DFT results

1. B2VW (112) [I4_1md]: r²SCAN E_surf 3.09 J/m^2
2. As3Mn7 [C2/m]: r²SCAN+rVV10 formation energy -0.22 eV/atom
3. Ni3AlSn [Cmc21]: r²SCAN net magnetization 0.00 μB/atom
4. ordered Mg3Sb1.5As0.5 (0001) [P3m1]: r²SCAN+rVV10 E_surf 0.57 J/m^2
5. ordered Ta0.6Nb0.4Ir3 [R-3m]: r²SCAN mass per unit volume 20.25 g/cm^3, E_compound − E_competing phases 4 meV atom⁻¹, cohesive energy per atom 7.90 eV/atom, DOS at the Fermi level 0.29 per eV per atom
6. Bi2ZnZrO6 [Pc]: r²SCAN+rVV10 mass per unit volume 8.12 g/cm^3, E_compound − E_competing phases 58 meV atom⁻¹, cohesive energy per atom 5.07 eV/atom
7. Ni3PdSb3 [P-3m1]: r²SCAN+rVV10 volume 16.7 Å3/atom
8. Ga2Pt2Te5 [P-3m1]: r²SCAN+rVV10 formation energy -0.41 eV/atom
9. stannous chloride [Fm-3m]: r²SCAN mass per unit volume 3.82 g/cm^3, E_compound − E_competing phases 69 meV atom⁻¹, cohesive energy per atom 3.03 eV/atom; vs experiment: SnCl2 (Pnma): density 3.952 g/cm³ (298 K, solidified from melt, specific gravity 25/4 C), cohesive energy 3.13 eV per atom (heats of formation)
10. SmBiMoO5 [P-1]: r²SCAN+rVV10 (remark: 4f moments left out) net magnetization 0.01 μB/atom
11. LiMoO2 [R-3m]: r²SCAN+U volume 10.1 Å3/atom
12. Sc2Cr3Ge4 [Pnma]: r²SCAN maximum atomic magnetic moment μ_max 2.99 Bohr magnetons, magnetization 0.00 T, magnitude of the spin polarization at the Fermi level 0.00 %
13. CdAlSbSe [R3m]: HSE calculated band gap E_g 1.27 eV
14. K2Pt [P6_3/mmc]: r²SCAN+rVV10 mass per unit volume 5.28 g/cm^3, cohesive energy per atom 2.62 eV/atom
15. As4GeHg2Sn [I-4]: r²SCAN+rVV10 formation energy -0.01 eV/atom
16. Cd3SeS2 [P-3m1], (01-13) surface: r²SCAN+rVV10 E_surf 0.57 J/m^2
17. Mn3ZrS5 [Cm]: r²SCAN+rVV10 net magnetization 0.00 μB/atom
18. OScSr [P4/nmm]: r²SCAN net magnetization 0.00 μB/atom
19. nickel(III) oxide [R-3c]: HSE calculated band gap E_g 0.00 eV
20. CoO2 [Pnnm]: r²SCAN+U+rVV10 volume 8.3 Å3/atom; vs experiment: CoO2 (Cm): volume 10.12 Å³/atom (diffraction)
21. BF6P [P2_12_12_1]: r²SCAN+rVV10 formation energy -2.76 eV/atom
22. BiO5Ru [Cc]: r²SCAN+rVV10 volume 11.8 Å3/atom
23. Ca2Cu5N3 [P4/mmm]: r²SCAN mass per unit volume 4.89 g/cm^3, E_compound − E_competing phases 144 meV atom⁻¹, cohesive energy per atom 4.05 eV/atom, DOS at the Fermi level 0.06 per eV per atom
24. Be2C2Si (10-10) [P6_3mc]: r²SCAN VBM depth below vacuum 4.93 eV
25. AlMgN4ScSi [Pc]: HSE calculated band gap E_g 4.67 eV
26. alpha-KNO3 [Pnma]: r²SCAN+rVV10 mass per unit volume 2.26 g/cm^3, E_compound − E_competing phases 7 meV atom⁻¹, cohesive energy per atom 3.96 eV/atom; vs experiment: density 2.11 g/cm³ (α, 289 K), cohesive energy 1804.1 kJ/mol (enthalpy of atomisation at 298 K)
27. Fr2Te [P63/mmc]: AFQMC on the volume (with the RPA's size correction) B_0 (AFQMC) 14 GPa, AFQMC equilibrium volume 49.36 Å3/atom, volume correction ΔV/V from AFQMC -0.5 %
28. Al4CoFe [C2/m]: r²SCAN bulk modulus K 157 GPa
29. MgS4Sb2 [Pnma]: HSE calculated minimum direct energy gap 1.93 eV
30. boron oxide [R-3c]: r²SCAN volume 10.2 Å3/atom; vs experiment: B2O3 (P3121): volume 9.05 Å³/atom (diffraction)
31. ordered In0.5Al1.5O3 [P2_1/c]: r²SCAN calculated minimum direct energy gap 3.57 eV
32. barium oxide [I-43d]: an optimally tuned hybrid (PBE-based) tuned fraction of short-range exact exchange 22.5 %, ⟨r²⟩ − ⟨r⟩² of the Wannier function used for tuning 1.57 Å²